Calculated properties

Task: estimate the TM result for Fe4IrPdSi2 (P-4m2).
Answer: net magnetic moment μ 1.25 Bohr magnetons per atom

Task: estimate the DFT (LDA) result for CoIrMnV (Pmmm).
Answer: net magnetic moment μ 0.25 Bohr magnetons per atom

Task: estimate the PBEsol+SOC result for AgAuCe2Sn2 (P3m1) (using the Ce2AgAuGe2 cell parameters).
Answer: net magnetic moment μ 0.26 Bohr magnetons per atom

Q: What does DFT (r2SCAN) give for Ti2CrIr2CuGa2 (P-4m2)?
A: The net magnetic moment μ is 0.23 Bohr magnetons per atom.

Task: estimate the DFT (r2SCAN) result for Co2MnNi4Pt (P4/mmm).
Answer: net magnetic moment μ 1.32 Bohr magnetons per atom

Task: estimate the DFT-PBEsol result for Ag7Ni2 (I4/mmm) (starting from the Immm structure).
Answer: net magnetic moment μ 0.10 Bohr magnetons per atom

Q: What does DFT (r2SCAN) give for CoCuTi4 (P4/mmm)?
A: The net magnetic moment μ is 0.12 Bohr magnetons per atom.

Q: What does DFT (r2SCAN) give for Co5CuPt (I4mm)?
A: The net magnetic moment μ is 1.39 Bohr magnetons per atom.

Q: What does DFT-PBEsol give for C38-type AlGeMn (uniaxially strained by +0.5% along [100])?
A: The net magnetic moment μ is 0.59 Bohr magnetons per atom.
Experiment gives unstrained AlGeMn (Cu2Sb type, P4/nmm) a saturation moment per atom of 0.567 μB (spontaneous moment).

Q: What does rVV10 give for C14H12CoN2O10 (P-1) (at a pressure of 8 GPa)?
A: The net magnetic moment μ is 0.01 Bohr magnetons per atom.

Task: estimate the DFT-PBEsol result for Al6Co4NiRh (Imm2).
Answer: net magnetic moment μ 0.06 Bohr magnetons per atom

Q: What does DFT-PBEsol give for FeNi2 (Pnma)?
A: The net magnetic moment μ is 1.32 Bohr magnetons per atom.
As measured, FeNi2 (alloy, Fm-3m) has a saturation moment per atom of 1.444 μB (2 K, SQUID).

Q: What does PBE0 give for HgMgMn2Te4 (R3m) (remark: not the ground state)?
A: The net magnetic moment μ is 1.25 Bohr magnetons per atom.

Task: estimate the PBEsol+SOC result for AcCuTeO6 (P312).
Answer: net magnetic moment μ 0.22 Bohr magnetons per atom

Q: What does DFT-PBEsol give for CsS2Ti (R3m)?
A: The net magnetic moment μ is 0.06 Bohr magnetons per atom.

Q: What does DFT (r2SCAN) give for CrF6Pt (P-1) (alternating spin-up and spin-down (100) planes)?
A: The net magnetic moment μ is 0.12 Bohr magnetons per atom.

Q: What does LDA (VWN) give for CoNi2Ru5 (I4/mmm)?
A: The net magnetic moment μ is 0.19 Bohr magnetons per atom.

Task: estimate the DFT-PBEsol result for Fe4Ga3Mg (R-3m) (at a pressure of 8 GPa).
Answer: net magnetic moment μ 0.46 Bohr magnetons per atom

Task: estimate the DFT (r2SCAN) result for CoCr2Rh4V (I4/mmm) (at a pressure of 6 GPa) (remark: doubtful).
Answer: net magnetic moment μ 0.16 Bohr magnetons per atom

Q: What does PBEsol+SOC give for FeO6Sc3 (R-3) (remark: not the ground state)?
A: The net magnetic moment μ is 0.37 Bohr magnetons per atom.

Task: estimate the r2SCAN+SOC result for rutile O2V.
Answer: net magnetic moment μ 0.33 Bohr magnetons per atom

Q: What does hybrid DFT (HSE06) give for Au5Mo (P2/m) ((001) biaxial strain, ε = -0.8%)?
A: The net magnetic moment μ is 0.00 Bohr magnetons per atom.

Task: estimate the DFT-PBEsol result for Co3RuAg6Cu6 (Pm) (+1% uniaxial strain along [100], other dimensions held).
Answer: net magnetic moment μ 0.33 Bohr magnetons per atom

Q: What does vdW-DF-C09 give for Co2Mo3Ni (P-6m2) (using the Mo3Ru2Ni cell parameters)?
A: The net magnetic moment μ is 0.17 Bohr magnetons per atom.